We ran MACE-MPA-0 (machine-learned potential) on Co2FeSi (space group Fm-3m) and found that its average volume per atom is 11 Å^3/atom.

When 10H-ZnS is calculated with GGA-PBEsol, the average volume per atom is 19 Å^3/atom. In experiments on it, the volume is 19.76 Å³/atom (10-layer polytype, diffraction).